Task: estimate the DD-r²SCANH result for orthorhombic SeO2 (Pmc2_1) (+2% strain applied along the [010] axis).
Answer: calculated lowest direct bandgap 6.706 eV

Q: What does PBE0 give for Al5P2As2Sb (R3m) (at 6 GPa)?
A: The calculated lowest direct bandgap is 2.381 eV.

Task: estimate the HSE06 result for tetragonal NaHgBiS4 (I-4).
Answer: calculated lowest direct bandgap 1.685 eV

Q: What does HLE16 give for tetragonal Cs2TeCl4Br2 (I4/mmm)?
A: The calculated lowest direct bandgap is 2.887 eV.

Q: What does M05-2X give for tetragonal Mg3Cd3Zn2O8 (P4mm)?
A: The calculated lowest direct bandgap is 6.527 eV.

Q: What does GW (G0W0@r²SCAN) give for rhombohedral InGa5Sb6 (R3) (biaxially strained by -1% in the (0001) plane)?
A: The calculated lowest direct bandgap is 0.649 eV.

Task: estimate the MN15 result for monoclinic BaSr2CaTe4 (P2/m).
Answer: calculated lowest direct bandgap 3.434 eV

Q: What does HSE06 give for SrH2PbO2BrCl (Cm)?
A: The calculated lowest direct bandgap is 4.447 eV.

Q: What does HSE06 give for tetragonal BaSeO4 (I4_1/amd) (lattice fixed to that of SrSeO4)?
A: The calculated lowest direct bandgap is 6.534 eV.

Q: What does DD-RSH-CAM give for rhombohedral YLiO2 (R-3m)?
A: The calculated lowest direct bandgap is 6.581 eV and the 50th-percentile optical transition energy is 12.20 eV.

Task: estimate the mBEEF result for wurtzite MgTe (at 3 gigapascals).
Answer: calculated lowest direct bandgap 3.805 eV
As measured, MgTe (β, wurtzite, P63mc) at ambient pressure has a band gap of 3.49 eV (direct).

Task: estimate the HSEsol result for Sc2AlN3 (P-3m1).
Answer: calculated lowest direct bandgap 2.965 eV

Task: estimate the HSE06 result for tetragonal ZrSnO4 (I-4m2) ((001) in-plane biaxial strain of +2.4%, no out-of-plane cell relaxation).
Answer: calculated lowest direct bandgap 4.826 eV

Q: What does HSE06 give for rhombohedral SiGe3 (R3m) ((0001) in-plane biaxial strain of +3%, no out-of-plane cell relaxation)?
A: The calculated lowest direct bandgap is 0.485 eV, the ΔE vs. the undeformed cell is 23.75 meV/atom and the average in-plane stress (σ_xx + σ_yy)/2 (tensile > 0) is 5.333 GPa.

Q: What does LDA (VWN) give for HgBeZnTe3 (P3m1)?
A: The calculated lowest direct bandgap is 0.414 eV.

Task: estimate the evGW@r²SCAN result for rhombohedral SrBi2TiO6 (R3) (at 4 gigapascals).
Answer: calculated lowest direct bandgap 4.261 eV

Task: estimate the LDA result for orthorhombic SrO2 (Cmcm).
Answer: calculated lowest direct bandgap 2.907 eV

Task: estimate the r²SCAN+rVV10 result for monoclinic Pb2O3 (P2_1/c) (+3% strain applied along the [100] axis).
Answer: calculated lowest direct bandgap 1.539 eV

Q: What does HSE06 give for monoclinic KLa2NbO6 (C2/m)?
A: The calculated lowest direct bandgap is 5.322 eV.

Q: What does RS-DDH give for YBiO2S (P3m1)?
A: The calculated lowest direct bandgap is 3.798 eV.

Q: What does HSE06 give for monteponite (CdO) (-0.8% strain applied along the [001] axis)?
A: The calculated lowest direct bandgap is 2.267 eV, the ΔE vs. the undeformed cell is 0.349 meV/atom and the uniaxial stress (tension positive) is -1.077 GPa.
Measurements on unstrained CdO (Fm-3m) find a smallest direct gap of 2.3 eV (approximate).

Q: What does HSE06 give for Cs3RbTe2 (P-4m2) (+0.75% biaxial strain in the (001) plane)?
A: The calculated lowest direct bandgap is 2.562 eV, the ΔE vs. the undeformed cell is 0.389 meV/atom and the average in-plane stress (σ_xx + σ_yy)/2 (tensile > 0) is 0.144 GPa.

Task: estimate the GW (G0W0@PBE) result for rhombohedral Ba2NF (R-3m) (at 4 gigapascals).
Answer: calculated lowest direct bandgap 1.676 eV

Task: estimate the r²SCAN+SOC result for tetragonal MgCdSe2 (P-4m2) ((001) in-plane biaxial strain of -3.6%, no out-of-plane cell relaxation).
Answer: calculated lowest direct bandgap 2.128 eV

Q: What does HLE17 give for Ga3AlN3P (R3m) (+2% biaxial strain in the (0001) plane)?
A: The calculated lowest direct bandgap is 0.589 eV.

Task: estimate the r²SCAN0 result for rhombohedral Ga7P2As2Sb3 (R3m).
Answer: calculated lowest direct bandgap 1.039 eV

Task: estimate the r²SCAN+D3(BJ)-ATM result for tetragonal AgGaGeSe4 (I-4).
Answer: calculated lowest direct bandgap 1.704 eV
Experimentally, Ag0.5Ga0.5Ge0.5Se2 (alloy, I-42d) has a band gap of 1.85 eV (optical absorption).

Task: estimate the M11-L result for cubic Ca2AuAs (Fm-3m).
Answer: calculated lowest direct bandgap 0.950 eV

Q: What does DD-r²SCANH give for rhombohedral RbIrS2 (R3m) (lattice fixed to that of CsIrS2)?
A: The calculated lowest direct bandgap is 2.321 eV.

Q: What does r2SCAN give for SrHfO3 (R-3) (+2% biaxial strain in the (0001) plane, other dimensions held)?
A: The calculated lowest direct bandgap is 4.987 eV.
Experiment gives SrHfO3 (Pnma) a band gap of 6.1 eV (film, spectroscopic ellipsometry).

Q: What does HSE06 give for rhombohedral Sn2Cd3SSe4 (R3m) (remark: doubtful)?
A: The calculated lowest direct bandgap is 1.004 eV.

Task: estimate the HSE06 result for Rb4SSe (P4/mmm).
Answer: calculated lowest direct bandgap 2.785 eV, arithmetic mean of the Voigt and Reuss shear moduli 7.51 GPa, Hill Young's modulus E_H 19.45 GPa, elastic modulus C11 25.36 GPa, elastic modulus C12 12.37 GPa and elastic modulus C13 9.50 GPa